Computed values

crystal; symmetry; system; functional; remark; theoretical band gap [eV]; experiment
orthorhombic BaSi2; Pnma; -; r2SCANh; -; 1.48; band gap 1.3 eV (orthorhombic BaSi2 type, 300 K, indirect)
Ba2ScTaO6; P4/mmm, no. 123; uniaxial ε_[001] = -1.5%, ε⊥ = 0; r2SCAN; -; 1.45; unstrained Ba2ScTaO6 (Fm-3m): band gap 4.66 eV (powder, diffuse reflectance)
Mn2GeCl6; C2/m, no. 12; parallel magnetic moments; HSE06; -; 4.62; -
ordered GeSe0.25Te0.75; Pmc2_1, no. 26; +3% equibiaxial strain in (001); HSE06; -; 0.86; -
Mo3Cr2C2N3; I4mm, no. 107; -; HSE06; doubtful; 0.00; -
Ta7W; R-3m, no. 166; -; HSE06; -; 0.00; -
cadmium selenide; Fm-3m, no. 225; -; HSEsol; doubtful; 0.24; CdSe (phase not stated): band gap 1.7 eV (bulk macrocrystals)
C5FeO5; C2/c; +2% biaxial strain in the (001) plane, other dimensions held; HISS; -; 5.46; -
ordered Cu2In0.5Al0.5; C2/m, no. 12; -; HSE06; -; 0.00; -
Al2PAs; P-4m2; -; PBEsol+D3(BJ); -; 1.22; -
Na2ZnSiS4; Pc, no. 7; -; HSE06; -; 4.38; -
Zr2CoNiSi2; C2/m, no. 12; -; LDA; -; 0.00; -